DFT-r2SCAN predicts that BiInCu₃Pd (space group P-6m2, no. 187) has a volume per atom of 17.1 A^3/atom. SevenNet-l3i5 (machine-learned potential) gives Sn (space group Pm-3m) (started as Pm-3m) a volume per atom of 29.5 A^3/atom. Experimentally, Sn (I41/amd) has a volume of 27.05 Å³/atom (diffraction). DFT-PBE gives ZnCd₂S₂Se (space group P3m1, no. 156) a volume per atom of 25.2 A^3/atom. GFN1-xTB (tight binding) predicts that B₂NAs (space group R3m, no. 160) has a volume per atom of 9.7 A^3/atom.